Computed values

RPBE predicts that neutral Al on the Sb site in rhombohedral Al$_{2}$PSb (space group R3m) (28-atom cell) (remark: doubtful) has a total magnetic moment per cell of 0.213 μB and a largest local magnetic moment (spin contribution) of 0.055 μB.
PBE gives the (110) surface of B2 IrAl (space group Pm-3m) (8.4 Å film) a work function of 5.15 eV.
PBE predicts that a (11-20)-oriented hexagonal Ni-Cu-Sn compound Ni$_{3}$CuSn$_{2}$ surface (space group P-6m2) (6.5 Å film) has a work function of 4.47 eV.
LDA predicts that a (010)-oriented orthorhombic MoTi$_{3}$CN surface (space group Imm2) (6.3 Å film) has a work function of 3.80 eV.
revPBE+D3(BJ) gives the (110) surface of AuIn (space group P4/mmm) (13.0 Å film) a work function of 4.12 eV.
LDA gives trigonal ScGe$_{2}$SbTe$_{5}$ (space group P3m1) a formation energy of -0.41 eV per atom.
revPBE+D3(BJ) gives monoclinic GeSi$_{2}$N$_{4}$ (space group Pm) a calculated largest E$_{g}$ near the Fermi energy of 3.596 eV and a calculated E$_{LUMO}$ − E$_{HOMO}$ of 3.596 eV.
r2SCAN predicts that Cd5Se4Te (space group F222) has a calculated bandgap energy of 0.82 eV. When CdSe0.8Te0.2 (alloy, P63mc) is measured, the band gap is 1.56 eV (film, optical absorption).
SevenNet-0 (machine-learned potential) gives neutral Si on the Ru site in FeSi-type RuSi (space group P2$_{1}$3) (32-atom cell, Si-rich) an E$_{form}$ of 0.12 eV.
PBEsol predicts that the (110) surface of MnAu4 (space group I4/m) (9.1 Å film) has a mean NN distance of 2.742 Å, a film thickness (nucleus to nucleus) of 7.888 Å and a shortest interatomic distance d$_{min}$ of 2.692 Å.
MACE-MPA-0+D3(BJ) (machine-learned potential) predicts that tetragonal SnSiO$_{4}$ (space group I4$_{1}$md) has a Θ$_{D}$ (elastic) of 608.9 K.
PBE predicts that a (11-20)-oriented rhombohedral GeSi$_{3}$ surface (space group R3m) (5.9 Å film, hydrogen-capped) has a surface energy γ relative to the bulk crystal and gas-phase H$_{2}$ of 0.175 J/m^2.
vdW-DF-cx predicts that a (110)-oriented zinc-blende CoN surface (7.5 Å film) (remark: doubtful: it includes the strain energy of another functional's geometry) has a surface energy γ of 1.68 J/m^2.
PBE0@PBE predicts that BCT-ZnO has a calculated largest E$_{g}$ near the Fermi energy of 3.242 eV and a calculated E$_{LUMO}$ − E$_{HOMO}$ of 3.242 eV. In experiments on ZnO (wurtzite, P63mc), the band gap is 3.2 eV.
GLLB-SC gives beta-cristobalite SiO2 (space group I-42d) a calculated smallest direct gap of 10.34 eV. As measured, SiO2 (P42/mnm) has an optical gap of 8.75 eV (single crystal, 290 K, optical absorption threshold).
HSEsol predicts that a sheet of Mo2SeTe3 (space group P21/m) (2 layers) has an electron affinity of 3.67 eV.